Formula	Space group	System	Theory	Bulk modulus K [GPa]	measured
cubic VN	No. 215	without spin polarization	r2SCAN	318	VN (Fm-3m): bulk modulus 268 GPa (single crystal, film, Voigt-Reuss-Hill average of measured single-crystal elastic constants)
Co2NiPt	Cmcm	-	r2SCAN	228	-
tetragonal HgIn₂GeAs₄	No. 82	-	r2SCAN	59	-
cubic Zr₃VPd₄Pb₄	No. 215	-	r2SCAN	113	-
triclinic Li₂Ag₅F₁₂	No. 2	-	r2SCAN	44	-
monoclinic As₂TeSe₂	No. 14	-	r2SCAN+D4	19	-
GdFe3Be2	P6/mmm	-	r2SCAN	109	-
triclinic Na₂Mg(SO₃)₂·2H₂O	No. 2	-	r2SCAN+rVV10	34	-